DFT results

BaLa2ZnS5 (I4/mcm)
functional: DFT (PBEsol)
atomic volume: 23 A^3/atom
experiment: volume = 24.20 Å³/atom (diffraction)

NbCo₂Ag (Pm3̄m)
functional: PET-OMat-S (machine-learned potential)
atomic volume: 14 A^3/atom

G-phase MnAl₁₂
functional: r2SCAN meta-GGA
atomic volume: 16 A^3/atom

LaNi₄Sb₂ (R3̄m)
functional: HSE06 hybrid DFT
atomic volume: 17 A^3/atom

B₆As₅Sb (Cm)
functional: DFT (PBEsol)
atomic volume: 14 A^3/atom

Lu3O (R-3c)
functional: MACE-MPA-0 (machine-learned potential)
atomic volume: 21 A^3/atom

FePbTeO₆ (P312)
functional: PET-OMat-S (machine-learned potential)
remark: doubtful: it relaxed to a cell whose proportions differ from the given one's by over 8%
atomic volume: 14 A^3/atom

Br (Cmce), at 1 GPa
functional: DFT-LDA
atomic volume: 26 A^3/atom
experiment: Br (Cmce) at ambient pressure: volume = 32.57 Å³/atom (123 K, diffraction)

HgZnSeTe (Pmn21), -0.5% uniaxial strain along [100]
functional: DFT (PBEsol)
atomic volume: 28 A^3/atom

Mg3Y4Co2 (P2/m), +0.75% uniaxial strain along [100]
functional: DFT (PBEsol)
atomic volume: 23 A^3/atom

MgZnSSe (P6₃mc)
functional: r2SCAN meta-GGA
atomic volume: 23 A^3/atom

Ag₂ZnSiS₂Te₂ (C2)
functional: HSE06 hybrid DFT
atomic volume: 25 A^3/atom

Ca2AgBiS4 (P2/m)
functional: r2SCAN meta-GGA
atomic volume: 23 A^3/atom

BaRhO₆I (P312), at 10 GPa
functional: r2SCAN meta-GGA
remark: doubtful: two programs disagree under PBEsol
atomic volume: 14 A^3/atom

Mn₂FeSn₃ (Cmmm)
functional: HSE06 hybrid DFT
remark: doubtful
atomic volume: 21 A^3/atom

PS₃F (Pc), +1.2% biaxial strain in the (100) plane
functional: PET-MAD-S 1.6+D3(BJ) (machine-learned potential)
atomic volume: 23 A^3/atom

Sn3SeTe2 (P-3m1), +0.5% uniaxial strain along [0001]
functional: PET-OMAD-S (machine-learned potential)
atomic volume: 29 A^3/atom

Ga2SeSTe (Cc)
functional: r2SCAN meta-GGA
atomic volume: 28 A^3/atom

Ti₃Mo₂ (R3̄m)
functional: SOGGA11
atomic volume: 17 A^3/atom

CsSrCO₃F (P6̄m2), -2% biaxial strain in the (11-20) plane
functional: DFT (PBEsol)
atomic volume: 17 A^3/atom

BeHgC₂N₄ (C222)
functional: r2SCAN meta-GGA
atomic volume: 13 A^3/atom

Mn₂Ag₃ (I4/mmm)
functional: MACE-MPA-0 (machine-learned potential)
remark: not the ground state
atomic volume: 17 A^3/atom

Ti₃Te₄ (C2/m)
functional: r2SCAN meta-GGA
atomic volume: 24 A^3/atom

MgW₂O₆ (P3̄1m)
functional: DFT (PBEsol)
atomic volume: 11 A^3/atom